When Al3NSb2 [P3m1] is calculated with r2SCAN meta-GGA, the crystallographic density Dx is 4.161 g/cm3, the mean nearest-neighbour (NN) spacing is 2.292 Å, the length of lattice vector a is 3.961 Å, the cell parameter along the c axis is 9.940 Å and the mean bond length between the Sb site and its 4 nearest neighbours is 2.591 Å.
When AgAl intermetallic [P63/mmc] is calculated with DFT (PBEsol), the crystallographic density Dx is 6.891 g/cm3, the mean nearest-neighbour (NN) spacing is 2.770 Å, the length of lattice vector a is 2.923 Å, the cell parameter along the c axis is 8.786 Å and the mean bond length between the Ag site and its 12 nearest neighbours is 2.846 Å.
When GaAl3As4 (gallium aluminum arsenide) [Pm] is calculated with DFT (PBEsol), the crystallographic density Dx is 4.087 g/cm3 and the mean nearest-neighbour (NN) spacing is 2.457 Å.
We ran DFT (PBE) on KYCr2O6 (potassium yttrium chromium oxide) [P4/mmm] and found that its crystallographic density Dx is 4.950 g/cm3, its mean nearest-neighbour (NN) spacing is 2.038 Å, its length of lattice vector a is 3.855 Å, its cell parameter along the c axis is 7.404 Å and its mean bond length between the K site and its 12 nearest neighbours is 2.797 Å.
When AlLuO3 (aluminum lutetium oxide) [P-3m1] is calculated with DFT (PBE), the crystallographic density Dx is 7.601 g/cm3, the mean nearest-neighbour (NN) spacing is 2.079 Å, the length of lattice vector a is 3.298 Å, the cell parameter along the c axis is 11.59 Å and the mean bond length between the Al site and its 7 nearest neighbours is 2.152 Å. Experiment gives AlLuO3 (perovskite, Pnma) a density of 8.3 g/cm³ (single crystal, Ce-activated).
When BaSrHfTiO6 [Pmmm] is calculated with DFT (PBEsol), the crystallographic density Dx is 6.919 g/cm3, the mean nearest-neighbour (NN) spacing is 2.156 Å, the length of lattice vector a is 4.052 Å, the lattice parameter b is 5.692 Å, the cell parameter along the c axis is 5.695 Å and the mean bond length between the Hf site and its 6 nearest neighbours is 2.053 Å.
We ran DFT (PBEsol) on GeSc2Te4 [Cmme] and found that its crystallographic density Dx is 5.745 g/cm3, its mean nearest-neighbour (NN) spacing is 2.883 Å, its length of lattice vector a is 8.146 Å, its lattice parameter b is 11.50 Å and its cell parameter along the c axis is 8.302 Å.
When CuSe [P63mc] is calculated with r2SCAN+D3(BJ), the crystallographic density Dx is 6.004 g/cm3, the mean nearest-neighbour (NN) spacing is 2.334 Å, the length of lattice vector a is 3.726 Å, the cell parameter along the c axis is 6.557 Å and the minimum pair distance r_min around Cu sites is 2.334 Å. In experiments on CuSe (P63/mmc), the density is 5.99 g/cm³ (298 K).
We ran DFT (PBE) on HfZrTi2Re8 intermetallic [P3m1] and found that its crystallographic density Dx is 15.18 g/cm3, its mean nearest-neighbour (NN) spacing is 2.716 Å, its length of lattice vector a is 5.240 Å, its cell parameter along the c axis is 8.538 Å and its average Re-site bond length (first coordination sphere) is 2.817 Å.
When Sn3HfO8 [P2] is calculated with DFT (PBEsol), the crystallographic density Dx is 7.644 g/cm3, the mean nearest-neighbour (NN) spacing is 2.037 Å, the length of lattice vector a is 4.808 Å, the lattice parameter b is 5.728 Å, the cell parameter along the c axis is 5.227 Å and the lattice angle β of the conventional cell is 90.76 degrees.
We ran DFT (PBE) on GaAlP2 [R3m] and found that its crystallographic density Dx is 3.151 g/cm3, its mean nearest-neighbour (NN) spacing is 2.384 Å, its length of lattice vector a is 3.896 Å, its cell parameter along the c axis is 19.08 Å and its mean bond length between the P site and its 4 nearest neighbours is 2.386 Å.
When Bi2Ru2O7 (bismuth ruthenium oxide) [Fd-3m] (+1% isotropic strain within the (001) plane) is calculated with DFT-LDA, the crystallographic density Dx is 9.120 g/cm3, the mean nearest-neighbour (NN) spacing is 2.037 Å, the minimum first-shell distance around Bi is 2.212 Å and the distance from Bi to its farthest first-shell neighbor is 2.212 Å.
When MoRhIr2 intermetallic [P3m1] is calculated with DFT (PBEsol), the crystallographic density Dx is 17.07 g/cm3, the mean nearest-neighbour (NN) spacing is 2.684 Å, the length of lattice vector a is 2.733 Å, the cell parameter along the c axis is 8.774 Å and the mean bond length between the Ir site and its 12 nearest neighbours is 2.726 Å.
When MnCr2O4 (manganese chromium oxide) [F-43m] (+2% isotropic strain within the (001) plane) is calculated with DFT (PBEsol), the crystallographic density Dx is 4.994 g/cm3, the mean nearest-neighbour (NN) spacing is 1.985 Å, the minimum first-shell distance around O is 1.978 Å, the distance from O to its farthest first-shell neighbor is 2.018 Å and the (001) out-of-plane strain is -2.451 %. Experiment gives unstrained MnCr2O4 (spinel, Fd-3m) a density of 4.952 g/cm³ (X-ray).
When Ag2CoSn intermetallic [Pmm2] is calculated with DFT (PBE), the crystallographic density Dx is 9.335 g/cm3, the mean nearest-neighbour (NN) spacing is 2.714 Å, the length of lattice vector a is 4.640 Å, the lattice parameter b is 5.885 Å, the cell parameter along the c axis is 5.126 Å and the mean bond length between the Co site and its 12 nearest neighbours is 2.911 Å.
When ScB2P3 [Cmcm] is calculated with rev-vdW-DF2, the crystallographic density Dx is 2.937 g/cm3, the mean nearest-neighbour (NN) spacing is 2.004 Å, the length of lattice vector a is 3.278 Å, the lattice parameter b is 20.73 Å, the cell parameter along the c axis is 5.308 Å and the mean bond length between the Sc site and its 3 nearest neighbours is 2.579 Å.
When GaAlO3 [R32] (R32 order with 12% unlike pairs) is calculated with DFT (PBEsol), the crystallographic density Dx is 5.253 g/cm3, the mean nearest-neighbour (NN) spacing is 1.887 Å, the length of lattice vector a is 4.888 Å and the cell parameter along the c axis is 26.53 Å.
When KLaSn2O6 (potassium lanthanum tin oxide) [P4/mmm] is calculated with DFT (PBEsol), the crystallographic density Dx is 6.378 g/cm3, the mean nearest-neighbour (NN) spacing is 2.180 Å, the length of lattice vector a is 4.040 Å, the cell parameter along the c axis is 8.157 Å and the mean bond length between the Sn site and its 6 nearest neighbours is 2.042 Å.
When MnNiSi [Pnma] is calculated with DFT (PBEsol), the crystallographic density Dx is 6.827 g/cm3, the mean nearest-neighbour (NN) spacing is 2.297 Å, the length of lattice vector a is 5.736 Å, the lattice parameter b is 3.525 Å, the cell parameter along the c axis is 6.818 Å and the mean bond length between the Ni site and its 4 nearest neighbours is 2.251 Å. Measurements on it find a = 5.901, b = 3.606, c = 6.902 Å (on the paper's own axes).
We ran DFT (PBEsol) on PtPdSi [F-43m] and found that its crystallographic density Dx is 12.04 g/cm3, its mean nearest-neighbour (NN) spacing is 2.453 Å, its length of lattice vector a is 5.665 Å and its mean bond length between the Pd site and its 4 nearest neighbours is 2.453 Å.
We ran DFT (PBE) on BaP2 (barium phosphide) [P6/mmm] and found that its crystallographic density Dx is 4.448 g/cm3, its mean nearest-neighbour (NN) spacing is 2.790 Å, its length of lattice vector a is 4.306 Å, its cell parameter along the c axis is 4.634 Å and its mean bond length between the P site and its 3 nearest neighbours is 2.486 Å.
We ran r2SCAN meta-GGA on Ni3Ti-type HfPt3 and found that its crystallographic density Dx is 19.71 g/cm3, its mean nearest-neighbour (NN) spacing is 2.812 Å, its length of lattice vector a is 5.667 Å, its cell parameter along the c axis is 9.257 Å and its mean bond length between the Pt site and its 12 nearest neighbours is 2.832 Å. Measurements on HfPt3 (P63/mmc) find a = 5.636, c = 9.208 Å (diffraction).
We ran DFT (PBEsol) on rock-salt CdTe [Fm-3m] and found that its crystallographic density Dx is 7.363 g/cm3, its mean nearest-neighbour (NN) spacing is 3.002 Å, its length of lattice vector a is 6.005 Å and its minimum pair distance r_min around Cd sites is 3.002 Å. In experiments on CdTe (zincblende, F-43m), the density is 5.854 g/cm³.
When antiperovskite Fe3GaC (antiferromagnetic order between adjacent (111) planes) is calculated with DFT (PBEsol), the crystallographic density Dx is 8.023 g/cm3 and the mean nearest-neighbour (NN) spacing is 2.012 Å.
When CsCl-type NiMn is calculated with DFT (PBEsol), the crystallographic density Dx is 7.985 g/cm3, the mean nearest-neighbour (NN) spacing is 2.485 Å, the length of lattice vector a is 2.870 Å and the mean bond length between the Mn site and its 8 nearest neighbours is 2.485 Å. In the lab, it shows a = 2.97 Å (β, cubic, powder, precipitate isolated from aged Fe-Ni-Mn martensite, X-ray diffraction).
When TiZrO4 [R-3m] is calculated with DFT (PBEsol), the crystallographic density Dx is 5.651 g/cm3, the mean nearest-neighbour (NN) spacing is 2.084 Å, the length of lattice vector a is 3.510 Å, the cell parameter along the c axis is 16.77 Å and the mean bond length between the Ti site and its 8 nearest neighbours is 2.097 Å. In experiments on TiZrO4 (orthorhombic, Pbcn), the density is 5.15 g/cm³ (theoretical density from unit cell).
We ran DFT (PBE) on In4Ga3As7 [R3m] (R3m order with 14% unlike pairs) and found that its crystallographic density Dx is 5.217 g/cm3, its mean nearest-neighbour (NN) spacing is 2.570 Å, its length of lattice vector a is 4.246 Å and its cell parameter along the c axis is 72.97 Å.
When Ba3ZrSn2O9 (barium zirconium tin oxide) [P4/mmm] is calculated with DFT (PBE), the crystallographic density Dx is 6.630 g/cm3, the mean nearest-neighbour (NN) spacing is 2.263 Å, the length of lattice vector a is 4.204 Å, the cell parameter along the c axis is 12.54 Å and the mean bond length between the Sn site and its 5 nearest neighbours is 2.093 Å.
When LaGeAlTiO6 [F-43m] is calculated with r2SCAN meta-GGA, the crystallographic density Dx is 5.724 g/cm3, the mean nearest-neighbour (NN) spacing is 2.047 Å, the length of lattice vector a is 7.627 Å and the mean bond length between the Ge site and its 12 nearest neighbours is 2.697 Å.
We ran r2SCAN meta-GGA on BeS (beryllium sulfide) [P42/mnm] and found that its crystallographic density Dx is 2.253 g/cm3, its mean nearest-neighbour (NN) spacing is 2.088 Å, its length of lattice vector a is 5.913 Å, its cell parameter along the c axis is 3.463 Å and its mean bond length between the S site and its 4 nearest neighbours is 2.112 Å. When BeS (cubic, F-43m) is measured, the density is 2.36 g/cm³ (298 K).
We ran DFT (PBEsol) on Ni2PI [R-3m] and found that its crystallographic density Dx is 7.335 g/cm3, its mean nearest-neighbour (NN) spacing is 2.398 Å, its length of lattice vector a is 3.603 Å, its cell parameter along the c axis is 16.63 Å and its mean bond length between the Ni site and its 3 nearest neighbours is 2.261 Å.
We ran r2SCAN meta-GGA on cubic Mg2Ge and found that its crystallographic density Dx is 3.120 g/cm3, its mean nearest-neighbour (NN) spacing is 2.757 Å, its length of lattice vector a is 6.367 Å and its mean bond length between the Ge site and its 8 nearest neighbours is 2.757 Å. Measurements on it find a density of 3.08 g/cm³ (antifluorite) and a = 6.385 Å.